compound  space group  system  theory  remark  result  measured
Nb3C2  R-3c  (0001) surface, 12.5 Å film  r2SCAN  -  average distance from each atom to its closest neighbor 2.126 angstrom; slab thickness between the outermost nuclei 11.66 angstrom; minimum nearest-neighbour distance 2.029 angstrom  -
La2Ag3Cu2  C2/m, monoclinic  point defect Pb(Ag) (11-fold site), 1 out of 12  rVV10  doubtful: it includes the strain energy of another functional's geometry  substitutional energy -0.11 eV  -
Sr3BeN2O  P4/mmm  Li substituting for Be, 1 in 4  r2SCAN  doubtful: the moment doesn't fit the electron count, so bands are partly filled on this k-mesh  calculated widest band gap in the vicinity of the Fermi level 1.292 eV; calculated energy of the lowest unoccupied state relative to the highest occupied state 0.000 eV  -
MgZnSi2O6  C2/c, monoclinic  (001) surface plane, thickness t = 9.9 Å  HSE06  -  E_vac − E_CBM 3.36 eV  -
Sr4PtAg  P4/mmm, tetragonal  point defect Cd(Ag), 1 out of 4  PET-OMat-S (machine-learned potential)  -  substitutional energy 0.24 eV  -
BaSc2As2  I4/mmm, tetragonal  (101) surface plane, thickness t = 12.5 Å  PBEsol  -  work function Φ 3.28 eV  -
NbRu6Al5  Immm  -  PBEsol  -  density of electronic states g(E) within roughly 0.4 eV on either side of the Fermi level 0.663 states/eV per atom; arithmetic mean of the Voigt and Reuss shear moduli 113.1 GPa; Young's modulus E in the Hill approximation 291.4 GPa; Poisson's ratio ν_H in the Hill approximation 0.288; longitudinal wave speed c_L in a polycrystal 6.682 km s⁻¹; polycrystalline transverse sound velocity 3.648 km s⁻¹  -
Ge4SSe3  Pm  neutral Se interstitial, 32-atom cell  rVV10  doubtful: a label or description may not fit the structure that was computed  calculated widest band gap in the vicinity of the Fermi level 0.805 eV  GeS0.25Se0.75 (alloy, Pnma): band gap = 1.27 eV (nanostructure, diffuse reflectance)
Sb3Se2  R-3m, rhombohedral  point defect Va(Sb)^× (3-fold site), cell size N_atoms = 35  r²SCAN+D3(BJ)  -  density of electronic states g(E) within roughly 0.4 eV on either side of the Fermi level 0.403 states/eV per atom  -
MoMnCo2  P4/mmm, tetragonal  -  r2SCAN  doubtful  density of electronic states g(E) within roughly 0.4 eV on either side of the Fermi level 0.709 states/eV per atom; DOS spin polarization near E_F 1.30 %; largest atomic spin magnetic moment 3.266 μ_B  -
Hf2MnIr2NiAl2  P-4m2, tetragonal  -  r2SCAN  -  density of electronic states g(E) within roughly 0.4 eV on either side of the Fermi level 0.499 states/eV per atom  -
V2Ru3Fe3  R3m, rhombohedral  point defect Ti(V) (14-fold site), 1 out of 8  PET-OMat-S (machine-learned potential)  -  substitutional energy -0.63 eV  -
Sr2RhPtN  P4/mmm, tetragonal  point defect As(N), 1 out of 6  r2SCAN  -  density of electronic states g(E) within roughly 0.4 eV on either side of the Fermi level 0.375 states/eV per atom  -
MnFe4  R-3m, rhombohedral  (0001) surface plane, thickness t = 12.1 Å  optPBE-vdW  doubtful: it includes the strain energy of another functional's geometry  specific surface energy 2.85 J/m²  -
KNa2Au3C6  C2/m, monoclinic  -  PBEsol  -  bulk modulus B_0 45 GPa  -
Ba2UCoO6  Fm-3m, cubic  point defect W(U), 1 out of 4  PBEsol+SOC  -  net spin magnetisation per cell 11.85 μ_B; largest atomic spin magnetic moment 2.479 μ_B; maximum on-site orbital magnetic moment (absolute value) 0.241 μ_B  -
MnP-type PtSi  -  point defect Zr(Pt), 1 out of 16  PBEsol  -  density of electronic states g(E) within roughly 0.4 eV on either side of the Fermi level 0.294 states/eV per atom  -
TiIrAl5  P4/mmm, tetragonal  point defect Ru(Ir), 1 out of 4  r²SCAN-L  -  density of electronic states g(E) within roughly 0.4 eV on either side of the Fermi level 0.409 states/eV per atom  -
Si2GeN4  P21/m, monoclinic  point defect Va(N)^× (site 2 of 4), cell size N_atoms = 28  r2SCAN  -  mean outward relaxation of the nearest neighbours around the defect -0.068 angstrom; max. displacement of host atoms 0.144 angstrom  -
Ta4Nb5Rh  P4/mmm, tetragonal  -  r2SCAN  -  density of electronic states g(E) within roughly 0.2 eV on either side of the Fermi level 1.051 states/eV per atom  -
LiBeN  P21/c, monoclinic  (001) surface plane, thickness t = 4.7 Å  PBEsol  -  calculated E_g^dir 1.379 eV  -
Ta8Pd  I4/mmm, tetragonal  (100) surface plane, thickness t = 4.8 Å  LDA  doubtful: it includes the strain energy of another functional's geometry  specific surface energy 3.50 J/m²  -
Cd4SeSTe2  I-4, tetragonal  -  r2SCAN  -  cell volume per atom 30.9 Å³/atom  -
BiAlO3  P4mm, tetragonal  point defect Ge(Bi), 1 out of 8  PBEsol  doubtful: the cell isn't fully relaxed  substitutional energy 1.37 eV  -